First-principles data

Zr3Ge3N8 in R3 by MACE-MPA-0 (machine-learned potential) => lowest optical phonon at the zone centre (negative if imaginary) 87.27 cm⁻¹
InSbSeTe2 in Cm by GGA-PBEsol => mean distance from the In site to its 6 nearest neighbours 3.023 Å
WMo3Se7Te in P3m1 by r²SCAN+rVV10 (remark: doubtful: it includes the strain energy of another functional's geometry) => formation energy -0.64 eV/atom
matlockite-type BaFCl in P4/nmm, at 4.5 GPa by HSE06@PBE => calculated band gap 6.73 eV
Mg3CdZn4O8 in Pm, +3% equibiaxial strain in (001), other strain components zero by GGA-PBE => calculated band gap 1.20 eV
Li2CuN in P3m1, uniaxial [11-20] strain of +4.5%, laterally clamped by GGA-PBEsol => density of states within about 0.2 eV of the Fermi level 0.093 states/eV per atom, energy relative to the unstrained cell 6.844 meV/atom, uniaxial stress, positive in tension 4.776 GPa
Cr2Te2P, ultrathin sheet by DFT-LDA (remark: not the ground state) => net magnetic moment 0.87 μB/atom
Cs2CuF6 in Fm-3m, (001)-plane biaxial strain: -4.5% by rSCAN => largest spin moment on one atom 0.514 μB
Ti2SiGe in C2/m, (001)-plane biaxial strain: -1.2% by PET-MAD-S 1.6 (machine-learned potential) => lowest optical phonon at the zone centre (negative if imaginary) 63.97 cm⁻¹
FeAlO3 in R32, at a pressure of 4 GPa by GGA-PBEsol => volume 9.0 Å³/atom; vs observed: FeAlO3 (Pna21) at ambient pressure: volume = 9.82 Å³/atom (30 K, diffraction)
SnTiC2 in R-3m, (0001)-plane biaxial strain: -3.6% by GGA-PBE => volume 11.5 Å³/atom
MoO3, sheet by GGA-PBEsol => hole mass (harmonic mean over directions) 1.181 m_e